Cd2Zn2SeTe3 in C2, no. 5, S(Te) (site 1 of 2), on 1 of 12 sublattice sites | HSE (remark: doubtful: it includes the strain energy of another functional's geometry) | substitutional energy -0.2 eV
MgPt7Sb2P2 in C2/m | r²SCAN | unit-cell parameter a 5.487 Å | unit cell dimension b 5.487 Å | c-axis lattice parameter 14.80 Å
Cu3AsS4 in P-43m, neutral Cl interstitial, 32-atom cell | r²SCAN | maximum host-atom displacement Δr_max 2.640 Å
NbSe2IBr in P-1, no. 2, isolated sheet, 1 monolayer | LDA | electron affinity χ 4.4 eV
ordered Hf0.75Ti0.25N in C2/m, no. 12, neutral V(N) (site 4 of 5), simulation box of 48 atoms | HSE | density of states within about 0.4 eV of the Fermi energy 0.284 states/eV per atom
InAl3P2As2 in P3m1, no. 156, S(P) (next to 1 Al and 3 In), on 1 of 18 sublattice sites | GGA-PBEsol | substitutional energy 0.1 eV
Ba3SrNb2O9 in P-3m1, no. 164, Lu(Nb), on 1 of 4 sublattice sites | vdW-DF2 | M_tot per cell 1.997 Bohr magnetons | largest single-site spin moment (m_max) 0.630 Bohr magnetons
ordered PtS0.25Se1.75 in P3m1, no. 156, P(Se) (site 1 of 7), on 1 of 21 sublattice sites | r²SCAN+D3(BJ) | unit-cell parameter a 3.708 Å | c-axis lattice parameter 20.40 Å | mean dopant–neighbour distance over the 3 closest atoms 2.378 Å | lattice volume change on a per-atom basis -2.390 %
In2GaAl3Sb6 in P-4m2, neutral In vacancy, 24-atom cell, from the pure elements | PET-OMAD-S (machine-learned potential) | E_form 2.4 eV
Ga2GeO5 in Pnnm, no. 58, substitutional vanadium impurity at the germanium site, on 1 of 4 sublattice sites | CAM-B3LYP | calculated energy gap between occupied and unoccupied states 6.404 eV | M_tot per cell 1 Bohr magnetons
TaMoS2Te2 in Pm, no. 6, isolated sheet, 3-layer | r²SCAN+rVV10 | density of states within about 0.2 eV of the Fermi energy 0.579 states/eV per atom
(010)-oriented BaAgBiSe3 surface in P21/m, no. 11, film thickness 6.4 Å | HISS | electron affinity χ 3.4 eV
FeCo2Ge2 in Pmma, no. 51, Sb(Ge) (9-fold site), 25% Sb doping | GGA-PBEsol | density of states within about 0.4 eV of the Fermi energy 0.895 states/eV per atom | spin polarisation in the vicinity of the Fermi level -29.21 % | M_tot per cell 5.047 Bohr magnetons | largest single-site spin moment (m_max) 2.186 Bohr magnetons
Nb9SeS8 in R3m, no. 160, large pair separation | r²SCAN | unit-cell parameter a 9.951 Å | c-axis lattice parameter 20.00 Å | minimum Se–Se separation 5.745 Å
CrAu6In in P4/mmm, no. 123, Fe(Cr), on 1 of 4 sublattice sites | GGA-PBEsol (remark: not the ground state) | density of states within about 0.4 eV of the Fermi energy 0.483 states/eV per atom | spin polarisation in the vicinity of the Fermi level -11.28 % | M_tot per cell 14.99 Bohr magnetons | largest single-site spin moment (m_max) 3.717 Bohr magnetons
(001)-oriented Ba2AgO4 surface in I4/mmm, no. 139, film thickness 19.3 Å | optB86b-vdW (remark: doubtful: it includes the strain energy of another functional's geometry) | surface energy σ 0.6 J/m^2
CrPd14Ga in P4/mmm, no. 123, neutral V(Pd) (site 2 of 5), simulation box of 32 atoms | v2-sregTM (remark: doubtful) | M_tot per cell 6.675 Bohr magnetons
stannite Cu2HgSnSe4 in I-42m, no. 121, Si(Cu), on 1 of 8 sublattice sites | r²SCAN | substitutional energy 2.3 eV
CaBi2RuO6 in R3, Pb substituting for Bi (site 1 of 2), 1 in 6 | AM05 (remark: doubtful: it includes the strain energy of another functional's geometry) | substitutional energy 0.3 eV
Y3MnAl3Si2 in P-62m, no. 189 | PET-OMat-S (machine-learned potential) (remark: not the ground state) | lowest Γ-point phonon frequency excluding acoustic modes (imaginary reported as negative) 127.6 cm^-1
ordered In0.8Ga0.2As in I-4, no. 82, neutral V(As) (next to 4 In), simulation box of 40 atoms | r²SCAN+D3(BJ) | calculated largest gap near E_F 0.714 eV | calculated energy gap between occupied and unoccupied states 0.000 eV; vs experiment: In0.8Ga0.2As (alloy, zinc blende, F-43m): band gap = 0.52 eV (film, 300 K, photoluminescence)
Ti2Nb5Mo in I4/mmm, no. 139, Ta(Nb) (8-fold site), 10% Ta doping | GGA-PBEsol | density of states within about 0.4 eV of the Fermi energy 1.446 states/eV per atom
Ba4PbSn3O12 in Im-3m, no. 229, Al(Sn), on 1 of 6 sublattice sites | r²SCAN+rVV10 | calculated largest gap near E_F 1.028 eV | calculated energy gap between occupied and unoccupied states 0.000 eV
Mo3S5Te, I substituting for S (site 3 of 5) in a sheet, 1 in 15 | r²SCAN | unit-cell parameter a 3.271 Å | unit cell dimension b 16.86 Å | thickness between the outermost atoms 4.130 Å | mean dopant–neighbour distance over the 3 closest atoms 2.873 Å | ΔA_atom/A_atom 1.341 %
HgS (mercury sulfide) in Pmmn, no. 59 | HSE | formation energy from the elements -0.1 eV per atom; vs experiment: HgS (red, P3121): formation enthalpy = -13.9 kcal/mol (298 K)
Cu3Si (tricopper silicide) in Pm-3m, no. 221 | BEEF-vdW | density of states within about 0.2 eV of the Fermi energy 0.283 states/eV per atom | average Fermi velocity 9.998 10⁵ m/s
BaSbAs2 in C2/m, no. 12, Bi(Sb), on 1 of 8 sublattice sites | HSEsol | density of states within about 0.4 eV of the Fermi energy 0.062 states/eV per atom
Y3Ni2Zn in P4/mmm | rVV10 | calculated bandgap 0.0 eV
(110)-oriented RhPdAgIn surface in F-43m, no. 216, film thickness 6.7 Å | GGA-PBEsol | surface energy σ 1.5 J/m^2
rock salt manganese mononitride in Fm-3m, no. 225, W(Mn), on 1 of 16 sublattice sites | SevenNet-l3i5 (machine-learned potential) (remark: not the ground state) | substitutional energy -0.2 eV
Ti4TaC4 in I4/m, no. 87, neutral V(Ta), 36-atom supercell, elemental reference states | r²SCAN | E_form 4.6 eV
GaSe (gallium selenide), S(Se) in a sheet, on 1 of 18 sublattice sites | r²SCAN | calculated largest gap near E_F 2.474 eV | calculated energy gap between occupied and unoccupied states 2.474 eV